Formula & Symmetry & System & Method & Remark & Result & expt. \\
\hline
ZrNiSi$_{2}$ & #26 & - & DFT-r2SCAN & - & density of states within about 0.2 eV of the Fermi level 0.542 states/eV per atom & - \\
silver gallium ditelluride (AgGaTe$_{2}$) & #12 & on the lattice of AuGaTe2 & DFT-PBE & - & density of states within about 0.2 eV of the Fermi level 0.539 states/eV per atom; mean Fermi velocity 6.602 10⁵ m/s & - \\
HfZrTi$_{2}$N$_{4}$ & #47 & +2.4% biaxial strain in the (100) plane, other dimensions held & DFT-PBEsol & - & density of states within about 0.2 eV of the Fermi level 0.427 states/eV per atom; energy relative to the unstrained cell 24.12 meV/atom; mean in-plane stress, positive in tension 14.61 GPa & - \\
TaSTe & #187 & - & DFT-PBEsol & - & density of states within about 0.2 eV of the Fermi level 1.087 states/eV per atom & - \\
nickel monosilicide (NiSi) & #59 & +1% uniaxial strain along [010] & WC & - & density of states within about 0.2 eV of the Fermi level 0.273 states/eV per atom; mean Fermi velocity 5.834 10⁵ m/s & - \\
Ru$_{2}$Cl$_{3}$Br$_{3}$ & #38 & +0.8% biaxial strain in the (001) plane & r²SCAN+rVV10 & - & density of states within about 0.2 eV of the Fermi level 0.734 states/eV per atom & - \\
WTiS2Te2 & P-6m2 & - & DFT (LDA) & - & density of states within about 0.2 eV of the Fermi level 0.594 states/eV per atom & - \\
Ta$_{2}$AsP & #44 & +1.6% biaxial strain in the (100) plane & DFT-PBE & doubtful: the k-mesh, or the interpolation on it, may be too coarse & density of states within about 0.2 eV of the Fermi level 0.134 states/eV per atom & - \\
GaInNSb & #160 & - & DFT (LDA) & - & density of states within about 0.2 eV of the Fermi level 0.224 states/eV per atom & - \\
rutile-type tantalum(IV) oxide & - & at 9 GPa & DFT-PBEsol & - & density of states within about 0.2 eV of the Fermi level 0.389 states/eV per atom & - \\
V$_{3}$Fe$_{3}$Co$_{2}$ & #115 & +0.5% biaxial strain in the (001) plane & DFT-r2SCAN & doubtful & density of states within about 0.2 eV of the Fermi level 0.374 states/eV per atom; spin polarisation near the Fermi level 38.09 %; largest spin moment on one atom 2.778 μB & - \\
ScCu$_{2}$ & #139 & - & DFT-PBEsol & - & density of states within about 0.2 eV of the Fermi level 0.389 states/eV per atom; mean Fermi velocity 5.001 10⁵ m/s; melting point 1096 K & melting point 1263 K \\
BaPbZrNbO$_{6}$ & #216 & - & AM05 & - & density of states within about 0.2 eV of the Fermi level 0.311 states/eV per atom & - \\
rock-salt titanium(IV) carbide & #225 & - & DFT-PBEsol & - & density of states within about 0.2 eV of the Fermi level 0.150 states/eV per atom; mean Fermi velocity 5.643 10⁵ m/s; shear modulus (Hill average) 188.0 GPa; Young's modulus (Hill average) 456.8 GPa; elastic constant C11 555.7 GPa; elastic constant C12 122.2 GPa & shear modulus 182 GPa (isotropic average of measured elastic constants), Young's modulus 460 GPa (sound velocity), C11 500 GPa (cubic, single crystal, 298 K), C12 113 GPa \\
CoAl$_{3}$ & #221 & -1.5% uniaxial strain along [111] & DFT-PBEsol & - & density of states within about 0.2 eV of the Fermi level 0.366 states/eV per atom; energy relative to the unstrained cell 1.725 meV/atom & - \\
Hf$_{3}$ZrTiN$_{5}$ & #44 & - & DFT-r2SCAN & - & density of states within about 0.2 eV of the Fermi level 0.323 states/eV per atom & - \\